Simulation summary

When smithsonite (ZnCO3) is calculated with DFT (PBEsol), the volume per atom is 9.3 Å³ per atom. In the lab, ZnCO3 (R-3c) shows a volume of 9.39 Å³/atom (diffraction).
When rock-salt RbBr is calculated with r2SCAN meta-GGA, the volume per atom is 41.5 Å³ per atom. Experiment gives it a volume of 40.65 Å³/atom (diffraction).
We ran r2SCAN meta-GGA on cubic TiC (under biaxial strain of +1.2% in the (001) plane) and found that its volume per atom is 10.3 Å³ per atom. In experiments on unstrained TiC (Fm-3m), the volume is 10.13 Å³/atom (diffraction).
We ran PET-OMat-S (machine-learned potential) on ReC2 [P63/mmc] and found that its volume per atom is 9.5 Å³ per atom.
When Pd [Fm-3m] (-2% biaxial strain in the (001) plane) is calculated with DFT (PBE), the volume per atom is 15.2 Å³ per atom. When unstrained Pd (Fm-3m) is measured, the volume is 14.71 Å³/atom (diffraction).
When rock-salt NaBr [Fm-3m] is calculated with DFT (PBEsol), the volume per atom is 26.1 Å³ per atom. In the lab, NaBr (Fm-3m) shows a volume of 26.64 Å³/atom (diffraction).
We ran SevenNet-0 (machine-learned potential) on SiGeO4 [Cmmm, No. 65] and found that its volume per atom is 8.9 Å³ per atom.
We ran DFT (PBE) on antifluorite Rb2Te [Fm-3m] and found that its volume per atom is 53.0 Å³ per atom.
We ran PET-MAD-S 1.6 (machine-learned potential) on TiWRuC [P-6m2, No. 187] and found that its volume per atom is 12.6 Å³ per atom.
When B1 NaF (-3% uniaxial strain parallel to [110]) is calculated with PET-OMat-S+D3(BJ) (machine-learned potential), the volume per atom is 12.2 Å³ per atom. As measured, unstrained NaF (Fm-3m) has a volume of 12.44 Å³/atom (303 K, diffraction).
We ran MACE-MPA-0 (machine-learned potential) on GeS [P-6m2, No. 187] and found that its volume per atom is 20.5 Å³ per atom. Measurements on GeS (Pnma) find a volume of 20.54 Å³/atom (diffraction).
When TaGe3 [I4/mmm, No. 139] is calculated with DFT-LDA, the volume per atom is 16.6 Å³ per atom.